Formula; Symmetry; System; measured; Functional; Result
SbNi2GaO6; R3; -; -; HSE06; "calculated minimum direct band gap 3.253 eV; largest on-site spin moment 1.727 μ_B"
chalcopyrite P₂SnZn; I-42d, #122; +1% biaxial strain in the (110) plane; unstrained P2SnZn (chalcopyrite, I-42d): band gap = 1.64 eV (photoelectrochemical measurement); PBE0; calculated minimum direct band gap 2.160 eV
trigonal Cd₂Mg₂SSe₃; P3m1, #156; -; -; PBEsol; calculated minimum direct band gap 1.219 eV
triclinic Ag₂BaS₂SeSnTe; P1, #1; -; -; PBEsol; calculated minimum direct band gap 0.583 eV
rhombohedral BaLi₄Sb₂; R-3m, #166; -; -; HSE06; calculated minimum direct band gap 1.734 eV
rhombohedral Cd₂S₃Se₂Zn₃; R3m, #160; +2.4% uniaxial strain along [0001], other dimensions held; -; PBEsol; calculated minimum direct band gap 0.977 eV
rhombohedral HgPb₃SnTe₅; R3m, #160; -; -; GW (G0W0@r²SCAN); calculated minimum direct band gap 0.677 eV
trigonal STe₂Zn₃; P3m1, #156; -; -; MS1; calculated minimum direct band gap 0.629 eV
orthorhombic C₂Cl₄N₃P; Cmcm, #63; at 1.5 GPa; -; HSE06+D3; "calculated minimum direct band gap 4.801 eV; hole effective mass (harmonic mean over directions) 1.494 m_0"
trigonal LiNaNb₂S₄; P-3m1, #164; -; -; HSE06; "calculated minimum direct band gap 1.928 eV; hole effective mass (harmonic mean over directions) 0.554 m_0; VRH shear modulus G 58.95 GPa; E_Hill 144.3 GPa; elastic stiffness c11 196.6 GPa; elastic stiffness c12 54.43 GPa"
monoclinic BaCd₂K₂Te₄; C2/m, #12; -; -; r2SCAN; calculated minimum direct band gap 1.839 eV
tetragonal GeO₈SiTi₂; I-4m2, #119; on the lattice of Hf2SiGeO8; -; TASK; calculated minimum direct band gap 2.929 eV